First-principles data

crystal	space group	case	theory	result	measured
monoclinic ordered TiCl₁.₅I₁.₅	Pm	uniaxial strain ∥ [010]: +2.25%	PBE+D3(BJ)	net magnetization 0.00 μB/atom	-
tetragonal NbN	I4₁md	-	PBEsol	shear modulus (VRH average) 243.8 GPa; isotropic Young's modulus in the Voigt–Reuss–Hill (VRH) scheme 589.8 GPa; elastic modulus C11 722.6 GPa; elastic modulus C12 164.6 GPa; elastic modulus C13 159.1 GPa	NbN (hexagonal epsilon-NbN, P63/mmc): shear modulus = 200.5 GPa (ceramic, 300 K, ultrasonic interferometry); NbN (ε, hexagonal, P63/mmc): Young's modulus = 480 GPa
D022 VPd₃	-	+2.4% biaxial strain in (001), no Poisson relaxation	MEAM (force field)	strain energy Es 21.27 meV atom⁻¹; average in-plane normal stress (+ tensile, − compressive) 9.203 GPa	-
orthorhombic RbMgCoF₆	Imma	-	PBE+U	heat of formation -3.00 eV per atom	-
SrAl2SnO6	I-42m	-	PBEsol	directionally averaged hole effective mass (harmonic mean) 1.157 m_0	-
tetragonal Al₂GaAs₃	I-4m2	under biaxial strain of +2% in the (110) plane	HSE06@PBE	calculated Eg 1.79 eV	-
Hf2Ti3NbN6	Cm	-	PBEsol	heat of formation -1.77 eV per atom	-
trigonal TaAl₅	P-3m1	-	PBEsol	calculated density 5.282 g/cm³; nearest-neighbor distance averaged over all atoms 2.817 Å; avg. NN distance at the Ta site (12 neighbors) 2.854 Å	-